Computed values

Measurements on KI (Fm-3m) find a zone-centre TO phonon of 101 cm⁻¹ (rock-salt, single crystal, from assignment of second-order Raman spectra). Calculations on KI (Fm-3m) with PBE0 yield a frequency of the q = 0 transverse optical mode of 91.0 cm^-1.

As measured, BaZrO3 (Pm-3m) has a smallest direct gap of 4.89 eV (cubic perovskite, UV-visible transmittance). With G0W0 from r2SCAN, plus r2SCAN's shift by spin-orbit coupling, we obtain for cubic BaZrO3 (Pm-3m) (on the r2SCAN structure) a calculated Eg^dir of 5.41 eV.

Experimentally, SrB4O7 (Pmn21) has a volume of 8.37 Å³/atom (diffraction). Calculations on SrB4O7 (#31) with r2SCANh yield a cell volume per atom of 8.3 A^3/atom.

Measurements on Ba4Ag3Ge20 (Pm-3n) find a volume of 23.59 Å³/atom (diffraction). With r2SCAN, we obtain for Ba4Ag3Ge20 (Pm-3n) a cell volume per atom of 23.9 A^3/atom.

With r2SCAN+D4, we obtain for MnPS3 (#12) a formation energy of -0.69 eV atom⁻¹.

In the lab, Ti5Ge3 (P63/mcm) shows a volume of 16.06 Å³/atom (diffraction). With PET-OMat (a learned potential that was trained on PBE), at its own relaxed structure and not DFT's, we obtain for Ti5Ge3 (titanium germanide) (#193) a cell volume per atom of 16.2 A^3/atom.

When GaP (F-43m) is measured, the electronic permittivity is 9.1 (300 K). With RPBE, we obtain for GaP (gallium phosphide) a high-frequency dielectric constant ε∞ of 10.5.

Measurements on Pb4(BO3)2(SO4) (P21/c) find a band gap of 4.03 eV (monoclinic). With CAM-B3LYP, we obtain for Pb4(BO3)2(SO4) (P21/c) (on the r2SCAN structure) a calculated energy band gap of 7.11 eV.

When Ta2SrO6 (Pnma) is measured, the band gap is 4.4 eV (orthorhombic). With r2SCANh, we obtain for alpha-Ta2SrO6 (based on the r2SCAN crystal structure) a calculated Eg^dir of 4.66 eV.

Measurements on TiPbO3 (P4mm) find a volume of 12.63 Å³/atom (diffraction). With LAK, we obtain for tetragonal TiPbO3 a cell volume per atom of 14.1 A^3/atom.

In the lab, SrGe2 (P-3m1) shows a volume of 25.11 Å³/atom (diffraction). Calculations on trigonal SrGe2 with BLYP yield a cell volume per atom of 27.6 A^3/atom.

Experiment gives LaB6 (Pm-3m) a = 4.156 Å (cubic hexaboride). With revPBE, we obtain for LaB6 (lanthanum boride) (#221) a lattice parameter a of 4.175 Å.

When RbTiO5P (Pna21) is measured, a = 12.995, b = 6.518, c = 10.582 Å (diffraction, on the paper's own axes). Calculations on RbTiO5P (#33) with BEEF-vdW yield a lattice parameter a of 13.175 Å, a b lattice parameter of 6.622 Å and a c lattice constant of 10.663 Å.

In experiments on Li3N (P6/mmm), a = 3.66, c = 3.88 Å (C32 type (approximately)). Calculations on Li3N (lithium nitride) (#191) with vdW-DF3-opt2 yield a lattice parameter a of 3.612 Å and a c lattice constant of 3.850 Å.

In experiments on NbS2Cl2 (C2/m), the volume is 21.75 Å³/atom (diffraction). With r2SCAN-L, we obtain for NbS2Cl2 (#12) a cell volume per atom of 22.8 A^3/atom.

As measured, Fe2P (P-62m) has a volume of 11.42 Å³/atom (85 K, diffraction). With LDA, we obtain for hexagonal Fe2P a cell volume per atom of 10.2 A^3/atom.